Simulation summary

## ordered Mg2Si0.5Ge0.5 in R-3m, (0001) plane strained biaxially by +1.6%, remaining dimensions unchanged
PBE0@PBE results
calculated min. direct gap: 1.872 eV

## HfSnSi2O8 in I-4m2
HSE06 results
calculated min. direct gap: 4.383 eV

## cubic BaZrO3, (110) plane strained biaxially by -1.2%
PBE0@PBE results
calculated min. direct gap: 5.880 eV
experiment: unstrained BaZrO3 (cubic perovskite, Pm-3m): smallest direct gap 5.3 eV (Gamma-Gamma)

## sulvanite-type Cu3TaS4 in P-43m
TPSS results
calculated min. direct gap: 2.399 eV

## ordered AlP0.4As0.6 in I-4m2, [100] axis strained uniaxially by +2%
HSE06 results
calculated min. direct gap: 2.158 eV

## ordered Mg0.5Zn0.5O in P3m1, (11-20) plane strained biaxially by +1.5%
HSE06@PBE results
calculated min. direct gap: 3.337 eV
experiment: Mg0.5Zn0.5O (alloy, P63mc): band gap 4.5 eV (film)

## TiO2-II in Pbcn, +1% uniaxial strain along [001]
GW (G0W0 from PBE) results
calculated min. direct gap: 4.137 eV
experiment: unstrained TiO2 (anatase, I41/amd): smallest direct gap 3.98 eV (experiment quoted from earlier work)

## rocksalt CaTe in Fm-3m
GLLB-SC results
calculated min. direct gap: 4.230 eV

## CdZnSeTe in R3m, uniaxial strain ∥ [1-100]: +1.5%, transverse dimensions constant
HSE06@PBE results
calculated min. direct gap: 1.454 eV

## BaSrTi2O6 in R3m
r²SCAN0 results
calculated min. direct gap: 4.628 eV
experiment: BaSrTi2O6 (alloy, Pm-3m): smallest direct gap 3.96 eV (film, optical transmittance)

## W3MoS8 in Pmm2, -2.4% biaxial strain in the (010) plane
GW (G0W0 from PBE) results
calculated min. direct gap: 1.679 eV
experiment: Mo0.25W0.75S2 (alloy, P63/mmc): optical gap 1.9 eV (1 layer, reflectance contrast at room temperature)

## MgCdZn2Se4 in Pm, on the lattice of MgCdZn2S4
HSE06@PBE results
calculated min. direct gap: 2.676 eV

## 4H-SiC, (0001) plane strained biaxially by +1.5%
GW (G0W0 from PBE) results
calculated min. direct gap: 4.318 eV
experiment: unstrained SiC (3C, F-43m): smallest direct gap 5.8 eV (X5v-X1c critical point transition, assigned with band calculation, reflectivity)

## ordered Ge0.5Si0.5O2 in P2_1, at 8 GPa
HSE06@PBE results
calculated min. direct gap: 6.577 eV

## SnO2 in P3221
HSE06 results
calculated min. direct gap: 3.353 eV
experiment: SnO2 (rutile, P42/mnm): band gap 3.7 eV

## CsPt2Te3 in R-3m
HSE06@PBE results
calculated min. direct gap: 1.097 eV

## SrMgOS in R3m
HSE06@PBE results
calculated min. direct gap: 3.424 eV

## rocksalt PbSe
B3PW91 results
calculated min. direct gap: 1.196 eV
experiment: smallest direct gap 0.29 eV (rocksalt, 300 K)

## CdZn5O6 in Pmm2
PBEsol results
calculated min. direct gap: 0.439 eV

## WMoSSe3 in P3m1
LDA results
calculated min. direct gap: 1.465 eV

## rhombohedral CdSnO3, [0001] axis strained uniaxially by +0.8%
HSE06@PBE results
calculated min. direct gap: 2.736 eV
experiment: unstrained CdSnO3 (ilmenite, R-3): band gap 3.07 eV

## Sr2SiCO6 in R32
PBE results
calculated min. direct gap: 3.438 eV

## zinc-blende SiGe in F-43m, -0.75% biaxial strain in the (001) plane
GW (G0W0 from PBE) results
calculated min. direct gap: 2.213 eV

## Na2BaMgP2O8 in P-3, -1.5% biaxial strain in the (0001) plane
revPBE results
calculated min. direct gap: 5.620 eV